Computed values

When In7Ga (space group Cmmm) (-0.75% uniaxial strain along [100]) is calculated with PET-OMat-S (machine-learned potential), the volume is 26 Å³ per atom.
When Cl2KRb (space group P4/mmm, #123) (uniaxial [001] strain of -1.6%) is calculated with PBE, the volume is 30 Å³ per atom.
When Ge2Pt2Th (space group P4/nmm, #129) is calculated with PBEsol, the volume is 19 Å³ per atom.
When InAlPSb (space group R3m) (+1% biaxial strain in the (0001) plane) is calculated with SevenNet-l3i5 (machine-learned potential), the volume is 29 Å³ per atom.
We ran LDA on CaGe2 (space group P63mc) and found that its volume is 22 Å³ per atom.
We ran PBEsol on PtIrAl (space group P3m1) and found that its volume is 14 Å³ per atom.
We ran LDA on orthorhombic CoTe2 (space group Pnnm) and found that its volume is 21 Å³ per atom. In experiments on it, the volume is 21.60 Å³/atom (diffraction).
When CuPdPtSn (space group F-43m, #216) (at a pressure of 5 GPa) is calculated with PBE, the volume is 16 Å³ per atom.
When CdHgMn2 (space group Fm-3m, #225) (uniaxial [111] strain of +2.4%) is calculated with PBE, the volume is 18 Å³ per atom.
We ran PBE on Fe2CoPd (space group R3m) and found that its volume is 13 Å³ per atom.
We ran PBEsol on HfNb2O8Zr (space group P2, #3) and found that its volume is 12 Å³ per atom.
When GaO7ScSi2 (space group C2, #5) (at a pressure of 5 GPa) is calculated with PBEsol, the volume is 11 Å³ per atom.
We ran PET-OMat-S (machine-learned potential) on beta-germanium nitride (space group P63/m, #176) (+2% (0001) biaxial strain) and found that its volume is 13 Å³ per atom.
We ran PBEsol on LiO6RbTa2 (space group Pmm2, #25) and found that its volume is 13 Å³ per atom.
When Sr2ZnWO6 (space group P21/c) (+0.75% uniaxial strain along [010]) is calculated with PET-MAD-S 1.6 (machine-learned potential), the volume is 13 Å³ per atom. Experiment gives unstrained Sr2ZnWO6 (P21/c) a volume of 12.52 Å³/atom (diffraction).
We ran LDA on 3R-copper aluminum oxide (-2.4% (0001) biaxial strain) and found that its volume is 9 Å³ per atom. Experiment gives unstrained CuAlO2 (R-3m) a volume of 10.04 Å³/atom (diffraction).
We ran LDA on Mg2O3Zn (space group P-3m1, #164) (-2% (0001) biaxial strain) and found that its volume is 9 Å³ per atom.
We ran PET-OMAD-S (machine-learned potential) on rock-salt tin antimonide and found that its volume is 28 Å³ per atom. Experimentally, it has a volume of 28.79 Å³/atom (diffraction).
We ran PBE on wurtzite zinc oxide (space group P63mc, #186) (+0.75% (0001) biaxial strain) and found that its volume is 13 Å³ per atom. In the lab, unstrained ZnO (P63mc) shows a volume of 11.80 Å³/atom (diffraction).
We ran PBE+U on Mn7O12Zn (space group R-3, #148) and found that its volume is 10 Å³ per atom.
We ran optB88-vdW on tetragonal hafnium oxide and found that its volume is 11 Å³ per atom. When HfO2 (P21/c) is measured, the volume is 11.53 Å³/atom (diffraction).
When Al2Ir (space group P4/mmm) is calculated with MACE-MPA-0 (machine-learned potential), the volume is 17 Å³ per atom.
When MgO2Sn (space group P4mm, #99) (at a pressure of 2 GPa) is calculated with LDA, the volume is 15 Å³ per atom.
We ran PET-OMat-S (machine-learned potential) on GeHfSiV (space group Pmm2, #25) and found that its volume is 16 Å³ per atom.